Simulation summary

RbGaBr2Cl [P-1] | PET-OMat-S (machine-learned potential) | transverse sound velocity v_t of the polycrystalline aggregate 0.815 km/s | θ_D from elastic constants 80.49 K
CrVO4-type GaPO4 [Cmcm] | r²SCAN | softest optical mode frequency at q = 0 (negative if unstable) 114.9 cm⁻¹ | ⟨ε_∞⟩ 3.096 | orientationally averaged refractive index in the long-wavelength limit 1.760 [observed: GaPO4 (P3121): electronic permittivity 2.57 (optical); GaPO4 (cristobalite type): refractive index 1.56 (at 589 nm)]
LiBa2NbO6 [Fm-3m] | SOGGA (remark: without LO-TO splitting) | highest Γ-point phonon frequency 699 cm⁻¹
Ba2SF2 [P-3m1] | vdW-DF-C09 (remark: doubtful) | directional harmonic mean hole mass ⟨1/m_h*⟩⁻¹ 2.268 m_e
Al3Ni2 [Immm], under biaxial strain of -1% in the (100) plane | PET-MAD-S 1.6 (machine-learned potential) (remark: without LO-TO splitting) | highest Γ-point phonon frequency 383 cm⁻¹
Cd4Zn3S5Te2 [R3m], +1% biaxial strain in the (0001) plane, other dimensions held | PET-OMat-S+D3(BJ) (machine-learned potential) | strain energy 1.729 meV/atom | direction-averaged in-plane stress σ_ip (positive for tension) 1.081 GPa
LuRh3B2 [P6/mmm] | r²SCAN (remark: without LO-TO splitting) | highest Γ-point phonon frequency 605 cm⁻¹
SrPbF4 [R-3m] | PET-MAD-S 1.6 (machine-learned potential) (remark: without LO-TO splitting) | highest Γ-point phonon frequency 302 cm⁻¹
GaAl2BAs4 [Amm2] | PET-OMAD-S (machine-learned potential) | G_Hill 41.46 GPa | Hill Young's modulus E_H 105.2 GPa | ν_VRH 0.268 | calculated Vickers hardness (empirical relation) 6.261 GPa | speed of sound (longitudinal, polycrystalline) 5.446 km/s | transverse sound velocity v_t of the polycrystalline aggregate 3.065 km/s
V3Te4 [P6_3/m] | GGA-PBEsol | bulk modulus B_0 64 GPa
Ga2Te5 [I4/m], +1.2% biaxial strain in the (001) plane | DD-PBE0 | calculated band-gap energy 1.43 eV [observed: Ga2Te5 (I4/m): smallest direct gap 1.36 eV (film, optical absorption corrected for scattering)]
AlSiSe [R-3m] | OFR2 (remark: doubtful: it includes the strain energy of another functional's geometry) | ΔE_f -0.53 eV atom⁻¹
SiGeO4 [I41/a] | r²SCAN+D3(BJ) (remark: without LO-TO splitting) | highest Γ-point phonon frequency 902 cm⁻¹
BaSrPtGa [R3m] | SCAN | volume 35.8 Å^3/atom
ZnWN2 [P6_3/mmc] | LDA | calculated band-gap energy 0.23 eV
CoAg7 [Fmmm] | HSE | magnetization M 0.00 μB per atom
Na2LaBiS4 [P2/m], +1.5% uniaxial deformation along [100] | DD-r²SCANH | calculated band-gap energy 3.05 eV
rocksalt tantalum carbide [Fm-3m], (110)-plane biaxial strain: -1.5%, cell clamped out of plane | r²SCAN | softest optical mode frequency at q = 0 (negative if unstable) 562.3 cm⁻¹
HfTa2VC3 [R3m] | SevenNet-0 (machine-learned potential) | bulk modulus B_0 231 GPa
BAl2As3 [P3m1] | SCAN0 | calculated smallest direct gap 1.959 eV
Mg2GaSi [Amm2], -2.25% uniaxial deformation along [100] | TM | density of states N(E) averaged over approximately E_F ± 0.2 eV 0.216 states/eV per atom | avg. Fermi velocity v_F 8.401 10⁵ m/s | strain energy 3.395 meV/atom | tension-positive uniaxial stress -2.846 GPa
Ni9In2Sb [P-3m1] | PET-OMat-S (machine-learned potential) | G_Hill 67.35 GPa | Hill Young's modulus E_H 177.4 GPa | Γ-point frequency of the computational cell's topmost phonon branch 253.8 cm⁻¹ | enthalpy of mixing ΔH_mix from the Pm-3m end members Ni3In and Ni3Sb -17.22 meV/atom | ν_VRH 0.317 | speed of sound (longitudinal, polycrystalline) 5.168 km/s
MoNi2 [Cmcm] | SevenNet-l3i5 (machine-learned potential) | G_Hill 53.38 GPa | Hill Young's modulus E_H 149.2 GPa | ν_VRH 0.397 | speed of sound (longitudinal, polycrystalline) 5.741 km/s | transverse sound velocity v_t of the polycrystalline aggregate 2.372 km/s | θ_D from elastic constants 344.8 K
Rb2ThSnS4 [P2/m] | GGA-PBEsol | ΔE_f -1.40 eV atom⁻¹
WC-type ZrSe | r²SCAN | volume 20.1 Å^3/atom
niobium (Nb) [Fd-3m] | TPSS (remark: doubtful: it includes the strain energy of another functional's geometry) | energy relative to the body-centred cubic (bcc) structure 175.1 meV/atom
HfFe5 [F-43m] | HSE | bulk modulus B_0 153 GPa
Hf2NbSn [P4/mmm] | GGA-PBEsol | density of states N(E) averaged over approximately E_F ± 0.2 eV 0.682 states/eV per atom | avg. Fermi velocity v_F 3.923 10⁵ m/s | G_Hill 54.80 GPa | Hill Young's modulus E_H 143.9 GPa | elastic stiffness constant C11 174.0 GPa | elastic stiffness constant C12 121.8 GPa
ZrPtNi4 [F-43m], pressurized to 2.5 GPa | HSE (remark: without LO-TO splitting) | highest Γ-point phonon frequency 382 cm⁻¹
RbKSe [F-43m] | GGA-PBEsol | softest optical mode frequency at q = 0 (negative if unstable) 96.74 cm⁻¹ | ⟨ε_∞⟩ 3.388 | average lattice thermal conductivity at room temperature 1.412 W m-1 K-1 | Tr(κ_L)/3 at room temperature with zero isotopic mass variance 1.418 W m-1 K-1 | orientationally averaged refractive index in the long-wavelength limit 1.841 | n_e − n_o 0.000
Li2MgZnAs2 [P-4m2] | PET-OMAD-S (machine-learned potential) | softest optical mode frequency at q = 0 (negative if unstable) 92.64 cm⁻¹
EuMg2Au [Cmcm] | r²SCAN | ΔE_f -0.54 eV atom⁻¹